Computed values

[HSE03] Cu2IrAg [P4/mmm]: cell volume per atom = 13.7 Å3/atom
[OFR2] ZrTaGaC [P-3m1]: cell volume per atom = 15.3 Å3/atom
[PBEsol] Sb [I4/mmm]: cell volume per atom = 26.3 Å3/atom; vs lab value: Sb (R-3m): volume = 30.20 Å³/atom (diffraction)
[optB86b-vdW] Sc2ZrGa [P4/mmm]: cell volume per atom = 20.8 Å3/atom
[PBEsol] Zr4Ta3TiGe4 [I-42m]: cell volume per atom = 18.1 Å3/atom
[MACE-MPA-0 (machine-learned potential)] HfPt2Cu [P4/mmm]: cell volume per atom = 15.5 Å3/atom
[r2SCAN] Cs2PbCl2Br2 [I4/mmm]: cell volume per atom = 41.5 Å3/atom
[optB86b-vdW] CsC8 [P6/mmm]: cell volume per atom = 14.2 Å3/atom
[LDA] HfTaCSb [P63mc]: cell volume per atom = 15.9 Å3/atom
[r2SCAN] ε-Co3N (remark: doubtful): cell volume per atom = 9.5 Å3/atom
[LDA] LiNbO3-type ZnTiO3, +3% biaxial strain in the (0001) plane: cell volume per atom = 10.2 Å3/atom
[r2SCAN] KLi2SbS4 [I-42m]: cell volume per atom = 24.0 Å3/atom
[PBEsol+D3(BJ)] CdGePAs [I212121]: cell volume per atom = 23.3 Å3/atom
[MACE-MPA-0 (machine-learned potential)] Cs2MnCl5Br [I4mm]: cell volume per atom = 33.9 Å3/atom
[r2SCAN+SOC] CaScCu2Ge2 [P-3m1]: cell volume per atom = 18.2 Å3/atom
[SCAN+rVV10] B4P2AsSb [Amm2], at 2.5 GPa: cell volume per atom = 13.3 Å3/atom
[vdW-DF3-opt1] Nb2TiSiC4 [P3m1]: cell volume per atom = 12.9 Å3/atom
[r2SCAN] Na2TlNbO4 [I-42m], -3% biaxial strain in the (001) plane: cell volume per atom = 16.6 Å3/atom
[PET-OMAD-S (machine-learned potential)] ordered AlP0.25As0.75 [R3m], -1% biaxial strain in the (0001) plane: cell volume per atom = 21.9 Å3/atom
[LDA] ordered CdS0.75Se0.25 [Amm2]: cell volume per atom = 25.2 Å3/atom
[PBEsol] Ca2YS3 [P-3m1], -1.5% uniaxial strain along [0001]: cell volume per atom = 21.3 Å3/atom
[r2SCAN] CuO [P42/mmc], -1.2% uniaxial strain along [001]: cell volume per atom = 10.7 Å3/atom; vs lab value: unstrained CuO (C2/c): volume = 10.13 Å³/atom (diffraction)
[PET-OMat-S (machine-learned potential)] Y4Ir3Pd [P4/mmm]: cell volume per atom = 20.5 Å3/atom
[GAM] AlN [R3m], at 2.5 GPa: cell volume per atom = 10.4 Å3/atom; vs lab value: AlN (P63mc) at ambient pressure: volume = 10.43 Å³/atom (diffraction)
[HSEsol] TiRh7 [Fm-3m], +1% biaxial strain in the (001) plane: cell volume per atom = 13.4 Å3/atom
[PBEsol] V4Pt [C2/m]: cell volume per atom = 13.3 Å3/atom
[r2SCAN] VTa2Nb2 [C2/m]: cell volume per atom = 17.2 Å3/atom
[HSE06] Ag2GeS3 [Cc], -1% biaxial strain in the (010) plane: cell volume per atom = 22.3 Å3/atom; vs lab value: unstrained Ag2GeS3 (Cmc21): volume = 22.06 Å³/atom (diffraction)
[AM05] Pt3Cd [Pm-3m]: cell volume per atom = 15.7 Å3/atom
[EAM (force field)] FeAu3 [I4/mmm]: cell volume per atom = 15.5 Å3/atom
[PET-OMAD-S (machine-learned potential)] Sc3Bi2Se [Immm]: cell volume per atom = 24.0 Å3/atom
[SevenNet-0+D3(BJ) (machine-learned potential)] Zn2SiO4 [I-42m]: cell volume per atom = 12.6 Å3/atom; vs lab value: Zn2SiO4 (R-3): volume = 12.52 Å³/atom (diffraction)